BaPrRu4Si2As2 in P4/mmm, no. 123 by r²SCAN (remark: 4f levels left out) => calculated energy band gap 0.00 eV
TaMoO4 (tantalum molybdenum oxide) in I41md, no. 109, (1 0 0) slab by r²SCAN => CO adsorption energy (r2SCAN) -1.38 eV, H2O adsorption energy (r2SCAN) -1.32 eV, r2SCAN adsorption energy difference (CO minus H2O) -0.06 eV
LiLa2BiO6 (lithium lanthanum bismuth oxide) in P21/c, no. 14 by HSE06 => calculated minimum direct energy gap 4.24 eV, density 7.16 g/cm^3, E_compound − E_competing phases 32 meV atom⁻¹
Zr5TiN4 (zirconium titanium nitride) in Cm, no. 8, interstitial hydrogen atom by r²SCAN => binding energy for single-H insertion 0.58 eV, change in cell volume induced by one extra hydrogen atom 0.1 Å^3, change in total magnetic moment of the cell on adding one H atom 0.00 μB
InGa3Se5 in P3m1 by the study of doping limits (r2SCAN+rVV10, against HSE06's band edges) => E_pin(p-type) − E_VBM 0.38 eV
Na7O2(PO4) in Cm by PBEsol => density 2.43 g/cm^3
Ag2Al2Te3S in C2, Be on Al's site by a hydrogen-like model (on r2SCAN+rVV10's band mass) (remark: a hydrogen-like estimate) => ionisation energy of the defect's deepest level with respect to the closer band edge 0.07 eV, acceptor energy level E_A measured from the top of the valence band 0.07 eV
HfMo6S14Cl12 in R-3m by r2SCAN+D4 => calculated energy band gap 2.20 eV
NaAgGeF6 in P-31c, no. 163 by HSE06 => calculated energy band gap 4.80 eV
Tl4ScIn3S8 (thallium scandium indium sulfide) in Cc, no. 9 by r²SCAN => density 5.35 g/cm^3, E_compound − E_competing phases 52 meV atom⁻¹, cohesive energy of the solid 3.57 eV/atom
Ba4Sr3LaIr4Ta4O24 in P-43m, no. 215 by r²SCAN => atomic volume 13.2 Å^3/atom
Ti8Ru13Ge7 (titanium ruthenium germanide) in P-1, no. 2 by r²SCAN => atomic volume 13.9 Å^3/atom
intermetallic LaGa6 (0 1 0) in Cmcm, no. 63 by r²SCAN => surface energy γ 0.68 J m-2
Ba4Sb2O in P4/nmm by r²SCAN => atomic volume 36.6 Å^3/atom; vs lab value: Ba4Sb2O (I4/mmm): volume 33.55 Å³/atom (diffraction)
Si3TeO9 (11-23) in P63/m, no. 176 by r²SCAN (remark: may be polar) => surface energy γ 1.42 J m-2
LiCd2AlTe4 (lithium cadmium aluminum telluride) in Pmn21, no. 31 by r2SCAN+rVV10 => net spin moment 0.00 Bohr magnetons per atom
SrLaFeMoO6 in P21/c, no. 14 by r²SCAN => formation enthalpy -2.70 eV/atom
hexagonal Ge2Sb2Te5 in P-3m1 by r2SCAN+rVV10 => formation enthalpy -0.08 eV/atom; vs lab value: formation enthalpy -96.16 kJ/mol (layered tetradymite-like, 298 K, silver-saturated, extrapolated from 455-505 K, EMF of galvanic cells)
Sr2HfZrS6 (strontium hafnium zirconium sulfide) in P21/c, no. 14 by r²SCAN => net spin moment 0.00 Bohr magnetons per atom
Mn5O8 (manganese oxide) in C2/m, no. 12 by r²SCAN => largest atom-resolved magnetic moment 3.96 μB, saturation magnetization 0.00 T, ferromagnetic stabilization energy relative to the lowest competing magnetic order -42 meV per magnetic atom; vs lab value: ordered moment 2.4 μB (for Mn, 9 K, neutron powder diffraction)
Be3TaN3 in P-6m2, (0001) surface by r²SCAN => ionization potential 4.52 eV
HgBe4Te5 (mercury beryllium telluride) in I-4m2, no. 119, interstitial hydrogen atom by r2SCAN, against HSE06's band edges => donor level below the CBM 1.25 eV, ionisation energy of the defect's deepest level with respect to the closer band edge 0.66 eV, acceptor energy level E_A measured from the top of the valence band 0.66 eV, E_f(H_i⁺, E_F = E_VBM) 1.29 eV
TlTaF8 (thallium tantalum fluoride) in C2/m, no. 12 by HSE06 => calculated minimum direct energy gap 4.31 eV, calculated electronic band gap E_g with SOC included 4.26 eV
CsLaTaNbO7 in Cm, no. 8 by HSE06 => calculated energy band gap 3.49 eV